| Formula | Space group | System | Theory | Remark | Result | expt. |
|---|---|---|---|---|---|---|
| C4H11NO2S | Pmn21 | - | CHGNet 0.3.0+D3(BJ) (machine-learned potential) | doubtful: it relaxed to a cell whose proportions differ from the given one's by over 8% | mean atomic volume 8 Å^3/atom | volume 8.89 Å³/atom (100 K, diffraction) |
| MnN2S2 | P-3m1 | - | rev-vdW-DF2 | - | mean atomic volume 18 Å^3/atom | - |
| YSn2 | Cmcm | -1.2% biaxial strain in the (001) plane | r²SCAN | - | a-axis lattice constant 4.352 Å; cell parameter along the b axis 16.41 Å; c lattice constant 4.363 Å; volumetric mass density 6.959 g/cm³; mean nearest-neighbor separation 3.066 Å; shortest Y–neighbor distance in the first coordination shell 3.145 Å | YSn2 (Cmcm): a = 4.398, b = 16.32, c = 4.304 Å (on the paper's own axes) |
| Pd6AlSb | Cmmm | - | N12 | - | calculated E_gap 0.0 eV | - |
| Cr2Co3 | I4/mmm | at 5 GPa | GGA-PBEsol | - | volume change -1.675 % | - |
| BaCaMg4Bi4 | Cmmm | - | LDA | - | density of states N(E) averaged over approximately EF ± 0.2 eV 0.041 states/eV per atom | - |
| Cu2ZnGaTe4 | Aem2 | - | r²SCAN | - | volumetric mass density 5.940 g/cm³; mean nearest-neighbor separation 2.563 Å; a-axis lattice constant 8.511 Å; cell parameter along the b axis 8.425 Å; c lattice constant 12.05 Å | - |
| Zr4Ag3Pt5Sn4 | P-43m | - | PET-OMat-S (machine-learned potential) | - | formation enthalpy -0.5 eV/atom | - |
| Pb3CdSSe3 | Imm2 | +2% uniaxial strain along [100], other dimensions held | r2SCAN+rVV10 | - | hole effective mass mh* harmonically averaged over directions 0.254 m₀; elastic strain energy 3.058 meV atom⁻¹; uniaxial tensile stress (negative in compression) 1.795 GPa | - |
| infinite-layer nickelate GdNiO2 | - | at 4 GPa | TASK | - | density of states N(E) averaged over approximately EF ± 0.2 eV 0.124 states/eV per atom; degree of spin polarisation around EF 51.48 %; highest spin moment of any atom 6.758 μB | - |
| HfVS3Te | P3m1 | - | r²SCAN | - | magnetic moment per atom 0.2 μB/atom | - |
| ilmenite-type calcium metastannate | - | +2.25% shear strain between [0001] and [1-100] | GGA-PBEsol | doubtful | hole effective mass mh* harmonically averaged over directions 2.105 m₀ | - |
| VRu | Imma | - | GGA-PBEsol | - | formation enthalpy -0.2 eV/atom | - |
| La6Sn3N2 | I4/mmm | - | MACE-MPA-0 (machine-learned potential) | - | formation enthalpy -1.0 eV/atom | - |
| HfZr2VN4 | C2 | - | r²SCAN | doubtful | mean atomic volume 11 Å^3/atom | - |
| AuZn2 | Immm | - | r²SCAN | - | density of states N(E) averaged over approximately EF ± 0.2 eV 0.248 states/eV per atom; Fermi-surface average of vF 12.58 10⁵ m/s | - |